Computed values

When BiCu4Sn3 (Pmm2) is calculated with vdW-DF-cx, the density of electronic states g(E) within roughly 0.4 eV on either side of the Fermi level is 0.373 states/eV per atom.
When N5Nb3Ti2 (C2/m) is calculated with PET-MAD-S 1.6 (machine-learned potential), the lowest zone-centre optic mode frequency (negative when imaginary) is -147.7 cm^-1.
When W4PtCuAl10 (I4/mmm) is calculated with r2SCAN, the density of electronic states g(E) within roughly 0.4 eV on either side of the Fermi level is 0.298 states/eV per atom.
We ran PBEsol on Cu2NiZn3 (101) (P4/mmm) (10.4 Å thick film) and found that its density of electronic states g(E) within roughly 0.2 eV on either side of the Fermi level is 0.350 states/eV per atom.
We ran PBEsol on the neutral Va_Eu defect in europium dicarbide (I4/mmm) (C-rich case, periodic cell with 24 atoms) and found that its E_f is 5.9 eV.
When Co2FeGe2 (Pmma) is calculated with r2SCAN+rVV10, the formation enthalpy is -0.1 eV/atom.
We ran PBEsol on GaNNb3 (Cmcm) and found that its B0 is 222 GPa.
We ran r2SCAN on Co substituting for Fe (next to 4 Fe, 3 Ni and 5 Pt) in Fe5Pt4Ni4 (P-1) (1 in 10) and found that its substitution energy E_sub is 0.2 eV.
We ran WC on the Si_Ge defect in GeO4Ti (P2_12_12) (1/8 substitution) (remark: doubtful: it includes the strain energy of another functional's geometry) and found that its substitution energy E_sub is -3.0 eV.
We ran HSE06 on the Hf_Ti defect in Ga4Nb2Ti (I4/mmm) (1/4 substitution) and found that its substitution energy E_sub is -0.7 eV.
We ran HISS on Ag2CaGa2 (P4/nmm) and found that its density of electronic states g(E) within roughly 0.4 eV on either side of the Fermi level is 0.354 states/eV per atom.
We ran LAK on CrSeI (P21/m) and found that its maximum spin magnetic moment on a single atom is 3.217 μB.
When Na2CaP2O7 (P-1) is calculated with HSE06, the computed widest band gap in the vicinity of the Fermi level is 6.874 eV and the computed gap between the highest occupied and lowest unoccupied levels is 6.874 eV.
In experiments on AlNaSi (P4/nmm), the band gap is 0 eV (a metal, no gap). When AlNaSi (P4/nmm) is calculated with LDA, the computed Eg is 0.0 eV.
We ran r2SCAN on AsB3P2 (Pmm2) and found that its unit-cell parameter a is 3.263 Å, its lattice constant b is 9.791 Å and its length of lattice vector c is 4.617 Å.
We ran PET-MAD-S 1.6 (machine-learned potential) on CuGaSrZn2 (Imm2) and found that its VRH shear modulus G is 27.71 GPa, its Hill Young's modulus EH is 72.09 GPa, its ν (Hill average) is 0.301, its longitudinal acoustic velocity (polycrystalline average) is 4.011 km/s, its polycrystalline transverse sound velocity is 2.141 km/s and its elastic-constant Debye temperature TD is 265.4 K.
We ran r2SCAN on a neutral In-on-Sb antisite (site 2 of 4) in Au4In3SnSb4 (Cm) (36-atom cell) and found that its density of electronic states g(E) within roughly 0.4 eV on either side of the Fermi level is 0.354 states/eV per atom.
We ran PBEsol+U+D3(BJ)-ATM on CaF8LiU (I-4) and found that its maximum spin magnetic moment on a single atom is 0.863 μB.
When manganese diboride (P6/mmm) is calculated with PBEsol+DMFT, the largest long-lived d-shell local moment in the paramagnetic state is 1.593 μB and the largest instantaneous d-electron local moment is 2.351 μB.
We ran LDA on the (11-20) surface of Au2Cu2Sn3Bi (P3m1) (4.3 Å film) (remark: doubtful: it includes the strain energy of another functional's geometry) and found that its surface energy per unit area is 0.9 J m⁻².
We ran r2SCAN+D3(BJ) on the neutral Va_Te defect (6-fold site) in NbTe5 (Cmcm) (Nb-rich case, periodic cell with 36 atoms) and found that its E_f is 0.2 eV.
We ran PBEsol on GeMnSc (I4/mmm) and found that its single-crystal elastic constant C13 is 75.82 GPa, its single-crystal elastic constant C33 is 194.2 GPa, its single-crystal elastic constant C44 is 66.55 GPa, its maximum spin magnetic moment on a single atom is 1.886 μB, its ν (Hill average) is 0.254 and its longitudinal acoustic velocity (polycrystalline average) is 5.852 km/s.
When Bi substituting for Pb in zero-dimensional perovskite Cs4PbBr6 (R-3c) (1 in 4) is calculated with r2SCAN, the unit-cell parameter a is 13.79 Å, the length of lattice vector c is 17.55 Å, the average distance from the impurity site to the 6 nearest atoms is 3.078 Å and the change in average atomic volume is 0.074 %.
We ran r2SCAN on the (11-20) surface of MgHfAs2 (R3m) (9.5 Å film) and found that its E_vac − EF is 4.5 eV.
When C5Si3Ta2 (Cm) is calculated with r2SCAN, the computed Eg is 0.0 eV.
When Au3La6Pd9Sb11Si (C222) is calculated with mBEEF, the density of electronic states g(E) within roughly 0.4 eV on either side of the Fermi level is 0.368 states/eV per atom.
When the neutral O_i defect in Si2Ta3 (P4/mbm) (supercell of 30 atoms) is calculated with LDA, the density of electronic states g(E) within roughly 0.4 eV on either side of the Fermi level is 0.528 states/eV per atom.
We ran PBEsol on a neutral As-on-In antisite in In2Al2P3As (Fmm2) (32-atom cell) and found that its computed widest band gap in the vicinity of the Fermi level is 0.293 eV and its computed gap between the highest occupied and lowest unoccupied levels is 0.293 eV.
When the As_O defect (site 5 of 5) in barium titanium oxide (C222_1) (1/18 substitution) is calculated with r2SCAN, the substitution energy E_sub is 7.5 eV.
We ran BEEF-vdW on Pt6Ni5P (Immm) and found that its net magnetization is 0.3 μB per atom.
When Si substituting for Sb (site 3 of 7) in In2Ga5Sb7 (Cm) (1 in 21) is calculated with TM (remark: doubtful: it includes the strain energy of another functional's geometry), the substitution energy E_sub is 0.6 eV.
We ran rVV10 on the neutral S_Se defect (site 5 of 5) in Nb2S3Se5W2 (Pm) (vs. pure elements, 24 atoms/cell) and found that its E_f is -0.6 eV.